Simulation summary

## monoclinic Al3 As5 In3 P1 (Cm), uniaxially strained by -3% along [001]
HSE06@PBE results
calculated bandgap energy: 1.41 eV

## Ag2PdSn (P3m1)
DFT-PBEsol results
formation energy from the elements: -0.05 eV per atom

## MgCd2Zn3O6 (C222), -1% biaxial strain in the (010) plane
HSE06@PBE results
calculated bandgap energy: 2.01 eV

## Ge5 P6 Si1, two-dimensional (2D) nanosheet, +2.4% in-plane biaxial strain
DFT-PBEsol results
directionally averaged hole effective mass (harmonic mean): 1.616 m0
E_strained − E_unstrained: 10.68 meV atom⁻¹
average in-plane stress σ2D (+ tensile, − compressive): 2.188 N/m

## tetragonal Si1 Sm1 Zn1 (P4/nmm), uniaxially strained by -4.5% along [100]
DFT-PBE results
volume per atom: 20.5 Å³/atom

## Sn2Si3 (C2/m), +3.6% shear strain between [001] and [010]
DFT (LDA) results
E_strained − E_unstrained: 5.444 meV atom⁻¹
shear stress τ: 2.000 GPa

## MnP-type FeP (Pnma)
DFT-PBE results
volume per atom: 11.4 Å³/atom
experiment: volume = 11.80 Å³/atom (diffraction)

## trigonal Al4 B2 N3 Sb3 (P3m1)
DFT (LDA) results
N(E) within ~0.4 eV of EF: 0.276 states/eV per atom

## trigonal ordered W0.5Mo0.5Al5 (P312)
DFT-PBE results
formation energy from the elements: -0.20 eV per atom

## orthorhombic Ag1 Cu1 Sn8 (C222)
DFT-PBEsol results
N(E) within ~0.2 eV of EF: 0.471 states/eV per atom

## hexagonal antimony triiodide (P63), uniaxially strained by -3.6% along [11-20]
rev-vdW-DF2 results
calculated minimum vertical band gap: 1.361 eV
experiment: unstrained SbI3 (R-3): band gap = 2.2 eV

## MgIr2O4 (Fd-3m)
DFT-PBEsol results
lowest zone-centre optic mode frequency (negative when imaginary): 127.0 1/cm

## tetragonal Eu1 Na1 Zn2 (P4/mmm)
DFT-PBE results
N(E) within ~0.4 eV of EF: 1.114 states/eV per atom
maximum local spin moment: 6.570 μB

## tetragonal Ba2 O6 Sn1 Zr1 (P4/mmm), under a pressure of 8 GPa, starting symmetry P4/mmm
rigid-ion Morse (force field) results
volume per atom: 13.8 Å³/atom

## zinc-blende cadmium selenide, +1% equibiaxial strain in (001)
DFT-PBEsol results
directionally averaged hole effective mass (harmonic mean): 0.113 m0
E_strained − E_unstrained: 0.702 meV atom⁻¹
mean in-plane stress σ∥ (positive = tensile): 0.443 GPa
experiment: unstrained CdSe (P63mc): hole mass = 0.6 m_e (density-of-states)

## tetragonal ordered Ba0.5Ca0.5SnO3 (P4/mmm)
DFT (LDA) results
calculated bandgap energy: 0.69 eV